DFT results

## Y2TlGaO6 (space group No. 146)
r2SCAN meta-GGA results
calculated Eg^dir: 2.132 eV

## CdSnO3 (space group C2/m), -3% biaxial strain in the (010) plane, other dimensions held
AM05 results
calculated Eg^dir: 0.400 eV
lab value: unstrained CdSnO3 (Pnma): band gap 3.0 eV (powder)